DFT results

Compound  Space group  System  Functional  Remark  Result  measured
tetragonal RbAuCl3  I4/mmm  -  DFT-PBE  -  density 4.13 g/cm³; energy above competing phases 12 meV/atom; cohesive energy 2.68 eV/atom  -
orthorhombic Li2SiN2  Ibam  -  hybrid DFT (HSE06)  -  formation energy -0.9 eV/atom  -
triclinic CrAs2O7  P1  -  DFT (r2SCAN)  the magnetic order is undecided  largest atomic moment 1.68 μB; magnetisation 0.20 T; lead of parallel spins over the best other order 1 meV per magnetic atom  -
Ti3Co4Si3  P3m1  -  DFT (r2SCAN)  -  volume 13 Å³/atom  -
tetragonal Cs2NaCl  I4_1/amd  -  r2SCAN+rVV10  -  formation energy -1.0 eV/atom  -
orthorhombic Rb2Se3  Cmc2_1  -  DD-RSH-CAM with spin-orbit coupling  -  calculated band gap 2.2 eV  -
Cs3RhO3  P-1  -  DFT (r2SCAN)  the magnetic order is undecided  net magnetic moment 0.3 μB/atom  -
monoclinic CuGaI4  Pc  -  r2SCAN+rVV10  -  net magnetic moment 0.0 μB/atom  -
tetragonal Y(BF4)F2  I-4  -  DFT (r2SCAN)  -  volume 13 Å³/atom  -
tetragonal RbInSe2  I4/mcm  -  DFT (r2SCAN)  -  formation energy -1.1 eV/atom  -
cubic Mn4SbTe3  P-43m  -  DFT (r2SCAN)  -  formation energy -0.4 eV/atom  -
PdO  P42/m  -  DFT-PBE  -  volume 12 Å³/atom  PdO (P42/mmc): volume 12.23 Å³/atom (diffraction)
BaGa2GeSe6  P1  no spin  r2SCAN+rVV10  -  volume 27 Å³/atom  -
hexagonal ScMn6GaSn5  P6mm  -  DFT (r2SCAN)  -  largest atomic moment 3.71 μB; magnetisation 0.98 T; size of the spin polarisation at Fermi level 49 %; lead of parallel spins over the best other order 6 meV per magnetic atom  -
cubic Rh2VIn  Fm-3m  -  DFT-PBE  -  volume 16 Å³/atom  -
Fe2Be  I4/mcm  -  DFT (r2SCAN)  -  density 6.54 g/cm³; energy above competing phases 57 meV/atom; cohesive energy 4.44 eV/atom; states at Fermi level 0.50 per eV per atom  -
trigonal LuAuTe2  P3m1  -  r2SCAN+rVV10  -  density 8.51 g/cm³; energy above competing phases 71 meV/atom; cohesive energy 4.27 eV/atom  -
rhombohedral PbCdS2  R-3m  -  HSE06 with spin-orbit coupling  -  calculated band gap 1.4 eV  -
BeCN2  P42/mmc  -  hybrid DFT (HSE06)  -  net magnetic moment 0.0 μB/atom  -
tetragonal NaAcO2  I4_1/amd  -  DFT (r2SCAN)  -  formation energy -2.8 eV/atom  -
tetragonal LiCuNiF6  P4_2nm  -  r2SCAN+U  -  largest atomic moment 1.67 μB; magnetisation 0.00 T; lead of parallel spins over the best other order -72.3 meV per magnetic atom  -
NiAsP  P2/m  -  DFT (r2SCAN)  -  net magnetic moment 0.0 μB/atom  -
orthorhombic Sc6Ru2Al  Immm  -  DFT (r2SCAN)  -  net magnetic moment 0.0 μB/atom  -
orthorhombic GdIrSi  Pnma  -  DFT-PBE  -  density 11.38 g/cm³; energy above competing phases 2 meV/atom; cohesive energy 6.20 eV/atom; states at Fermi level 0.51 per eV per atom  -
tetragonal SrLaGaO4  I4mm  -  hybrid DFT (HSE06)  -  calculated band gap 4.8 eV  -
triclinic BaMn2(PO4)2  P1  -  DFT (r2SCAN)  -  formation energy -2.6 eV/atom  -
cubic V2RuOs  Fm-3m  -  DFT (r2SCAN)  -  formation energy -0.3 eV/atom  -
tetragonal Cs2HfHgPo4  I-42m  -  r2SCAN+rVV10  -  density 7.61 g/cm³; cohesive energy 3.06 eV/atom  -
cubic Cu4CrBr6Cl  F-43m  -  PET-OMat, harmonic, on a structure that the potential relaxed and DFT didn't  -  lowest optical phonon at Γ (negative if imaginary) by a learned potential -8 cm⁻¹; highest phonon at Γ without the LO shift by a learned potential 230 cm⁻¹; lowest phonon among the waves that double the cell (negative if imaginary) by a learned potential -10 cm⁻¹; most imaginary phonon (negative, or 0 if there is none) by a learned potential -10 cm⁻¹; top of the phonon spectrum by a learned potential 232 cm⁻¹  -
MgTe  P63/mmc  -  hybrid DFT (HSE06)  -  volume 26 Å³/atom  MgTe (P63mc): volume 33.00 Å³/atom (diffraction)
tetragonal KAgTe  P4/nmm  -  hybrid DFT (HSE06)  -  calculated least direct gap 1.62 eV  -
orthorhombic Na3BAs2  Ibam  -  hybrid DFT (HSE06)  -  calculated least direct gap 1.78 eV  -